Simulation summary

| Crystal | Space group | Functional | V/N [Å³ per atom] | observed |
|---|---|---|---|---|
| Cu2Te | P6/mmm | r2SCAN | 23.2 | - |
| BeGeF6 | R-3 | r²SCAN+U | 9.8 | - |
| Zr2Re12P7 | P-6 | PBEsol | 14.3 | - |
| Lu2SnSe4 | Fd-3m | r²SCAN+rVV10 | 29.4 | - |
| Na2Ti2OTe2 | I4/mmm | r²SCAN+rVV10 | 20.4 | - |
| ternary skutterudite Ge3Ir2Se3 | R-3 | r²SCAN+rVV10 | 19.8 | - |
| NiSi2P3 | Cmc21 | r2SCAN | 17.1 | - |
| KBiCo2O6 | P312 | r²SCAN+rVV10 | 14.7 | - |
| TlFeOF2 | P4/mmm | r2SCAN | 13.6 | - |
| PdAsP | Cc | r2SCAN | 18.4 | - |
| simple cubic barium bismuth oxide | - | r²SCAN+rVV10 | 16.5 | BaBiO3 (C2/m): volume 16.51 Å³/atom (diffraction) |
| Cs2PbSe2 | Ibam | r2SCAN | 43.8 | - |
| CsBrClF | P4mm | r2SCAN | 32.2 | - |
| AgBiSbAs5P8 | Pnma | r2SCAN | 24.4 | - |
| (HF)2(NF3) | Cm | r²SCAN+D3 | 13.4 | - |
| dipotassium monoxide | Pnma | r2SCAN | 19.8 | K2O (Fm-3m): volume 22.22 Å³/atom (diffraction) |
| CuAuSn2 | P-3m1 | r2SCAN | 20.7 | - |
| CuSb | P63/mmc | PBEsol | 18.8 | - |
| CsNbN2 | Fd-3m | r2SCAN | 22.0 | - |
| RuRh2H8 | P4/mmm | r2SCAN | 6.6 | - |
| YGeB | I41md | r2SCAN | 15.8 | - |
| KGeAs | R3m | HSE06+D3 | 25.8 | - |
| CePdZnIn | F-43m | PBE | 20.8 | - |
| vacancy-ordered double perovskite K2PdCl6 | Fm-3m | r2SCAN | 25.8 | volume 24.86 Å³/atom (diffraction) |
| Ti3Fe4Si | P4/mmm | r2SCAN | 12.0 | - |
| ScNiP | Pnma | r²SCAN+rVV10 | 13.7 | - |
| CaAuAl | Pnma | r2SCAN | 21.2 | - |
| Hf2TaN4 | Cmmm | PBE | 12.8 | - |
| CsBe4(BO3)3 | Pnma | r2SCAN | 10.7 | - |
| Ni3CdIn2 | P6/mmm | r²SCAN+rVV10 | 16.8 | - |
| monoclinic double perovskite strontium yttrium niobate | - | r2SCAN | 14.1 | volume 14.05 Å³/atom (293 K, diffraction) |
| Mg4NF5 | Cmmm | r²SCAN+rVV10 | 10.8 | - |